## PdNi3Ge2Si2 in Pm, -1% biaxial strain in the (001) plane
PET-MAD-S 1.6 (machine-learned potential) results
E_strained − E_unstrained: 1.939 meV atom⁻¹
half-trace of the in-plane stress tensor (compression negative): -2.271 GPa

## Nb2Cr2CN in P4mm, no. 99
PET-OMat-S (machine-learned potential) results
mean atomic volume: 11.6 Å^3/atom

## Ru2Co2Cu3Al7 in P4mm
PBE results
electronic DOS in a window of about ±0.4 eV centered on the Fermi energy: 0.397 states/eV per atom
spin polarization near EF: 0.07 %
largest local spin magnetic moment μ_spin: 0.299 μ_B

## wurtzite InSb in P63mc, -2% biaxial strain in the (0001) plane
PBEsol results
remark: without LO-TO splitting
highest optical phonon frequency at Γ: 182 cm-1
lab value: unstrained InSb (zincblende, F-43m): highest zone-centre phonon = 179.6 cm⁻¹ (300 K, polarized micro-Raman)

## LaMnSi2 in Cmcm, no. 63, +1.2% biaxial strain in the (100) plane
LAK results
net magnetic moment μ: 0.83 μB/atom
lab value: unstrained LaMnSi2 (Cmcm): saturation moment per atom = 0.45 μB (powder, 4.2 K, magnetisation extrapolated to infinite field)

## Hg3S2Se in P3m1, no. 156
Stillinger-Weber (force field) results
bulk modulus B0: 62 GPa

## ZrTaPdZn in P4mm, no. 99
PBEsol results
E_form: -0.17 eV atom⁻¹

## LiCrO2 (lithium chromium oxide) in C2/m, no. 12
PBE results
remark: doubtful
conduction-band effective mass: 1.80 m_0

## Sn4GeSeTe4 in R3m, +2.4% biaxial strain in the (0001) plane
PBEsol results
E_strained − E_unstrained: 7.252 meV atom⁻¹
half-trace of the in-plane stress tensor (compression negative): 1.662 GPa

## δ-WN in P-6m2, -0.8% uniaxial strain along [1-100]
PBEsol results
electronic DOS in a window of about ±0.2 eV centered on the Fermi energy: 0.518 states/eV per atom
mean carrier speed at the Fermi energy: 7.022 10⁵ m/s

## ordered Sn0.5Si0.5O2 in P21, no. 4
AM05 results
calculated E_gap: 2.45 eV

## Y2InGaSe6 in P-6m2, no. 187
LDA results
lowest Γ-point phonon frequency excluding acoustic modes (imaginary reported as negative): -131.0 cm-1

## α-quartz silicon dioxide
non-SCC DFTB (tight binding) results
mean atomic volume: 12.3 Å^3/atom
lab value: volume = 12.58 Å³/atom (298 K, diffraction)

## ordered Sn0.125Ge0.875 in Cm, no. 8, +6.75% shear strain between [010] and [100]
PBE results
calculated E_gap: 0.00 eV
lab value: Sn0.125Ge0.875 (alloy, Fd-3m): band gap = 0.49 eV (film, 4 K, photoluminescence peak)

## ScInAl2N4 in P-42m
rVV10 results
remark: doubtful
hole effective mass (harmonic mean over directions): 1.714 m_0

## Sn3SSe5, freestanding sheet
HSE06 results
remark: doubtful
CBM depth below vacuum: 5.19 eV

## simple cubic Bi in Pm-3m
PBE results
electronic DOS in a window of about ±0.2 eV centered on the Fermi energy: 0.572 states/eV per atom
mean carrier speed at the Fermi energy: 16.64 10⁵ m/s

## ordered Ga0.5Al1.5O3 in R3, no. 146
HSE06@PBE results
calculated E_gap: 6.31 eV
lab value: Ga0.5Al1.5O3 (alloy, R-3c): band gap = 7.88 eV (film, XPS energy-loss onset)

## AlIn3SbN3 in R3m, no. 160
PBEsol results
ρ: 6.216 g/cc
mean nearest-neighbor separation: 2.106 Å
a-axis lattice constant: 7.242 Å
c-axis length: 9.443 Å
average nearest-neighbor distance at the 4-coordinate N site: 2.187 Å

## In2ZnF4 in I4/mmm, no. 139
LDA results
remark: doubtful: it includes the strain energy of another functional's geometry
E_form: -2.01 eV atom⁻¹

## CuZr in Pm-3m
WC results
electronic DOS in a window of about ±0.2 eV centered on the Fermi energy: 1.347 states/eV per atom
mean carrier speed at the Fermi energy: 3.073 10⁵ m/s

## TiSi2O6 in C222, no. 21, C222 order with 33% unlike pairs
PBE+U results
ΔE relative to the C222 ordered structure (67% unlike pairs): 12.83 meV atom⁻¹

## InGa5As5Sb in P3m1, +2.4% biaxial strain in the (0001) plane, other dimensions held
SevenNet-l3i5 (machine-learned potential) results
E_strained − E_unstrained: 10.31 meV atom⁻¹
half-trace of the in-plane stress tensor (compression negative): 2.497 GPa

## ordered Sn0.5Ge0.25Si0.25 in R3m, no. 160
RPBE results
bulk modulus B0: 42 GPa

## MgGeO2 in P4mm, no. 99
PBEsol results
conduction-band effective mass: 0.62 m_0

## zinc aluminate spinel in Fd-3m, no. 227, +0.75% uniaxial strain along [111]
PBEsol results
mean atomic volume: 9.6 Å^3/atom
lab value: unstrained ZnAl2O4 (Fd-3m): volume = 9.46 Å³/atom (diffraction)

## ZnTiWO6 in Cm, no. 8
PBEsol results
remark: doubtful: it includes the strain energy of another functional's geometry
E_form: -2.27 eV atom⁻¹

## Fe in Im-3m
PBEsol results
bulk modulus B0: 218 GPa
lab value: bulk modulus = 166.4 GPa (body-centered cubic, ultrasonic)

## MnZn in Pm-3m, no. 221
r²SCAN results
remark: not the ground state
net magnetic moment μ: 1.78 μB/atom

## ordered GaAs0.25Sb0.75 in R3m, no. 160
PBEsol results
mean atomic volume: 27.1 Å^3/atom

## ZrV6Ge4Si2 in P6/mmm, no. 191
PBE results
a-axis lattice constant: 5.170 Å
c-axis length: 8.348 Å

## Ga3P2As in Imm2, no. 44
PW91 results
E_form: -0.40 eV atom⁻¹